BaZnTe2O7 (Ama2): calculated and measured properties

Volume
- calculated, DFT-HSE06: 14.32 Å³/atom
- calculated, BEEF-vdW: 14.97 Å³/atom
- calculated, SevenNet-l3i5 (machine-learned potential): 14.9 Å³/atom
- calculated, DFT-PBEsol: 14.12 Å³/atom
- calculated, r²SCAN+D3(BJ)+SOC: 14.04 Å³/atom
- calculated, MACE-MPA-0 (machine-learned potential): 15.01 Å³/atom
- calculated, HSE06+D3: 13.78 Å³/atom
- calculated, DFT-r2SCAN: 14.25 Å³/atom
- experiment: 14.12 Å³/atom (296 K, diffraction)